Computed values

Crystal	Space group	Theory	Remark	Largest spin moment on one atom [μB]	measured
MnCr2S4 (manganese thiochromite)	I41/amd, No. 141	DFT-PBE	doubtful: the moment doesn't fit the electron count, so bands are partly filled on this k-mesh	4.410	MnCr2S4 (Fd-3m): ordered moment = 4.7 μB (powder, for Mn, 4.2 K, neutron diffraction)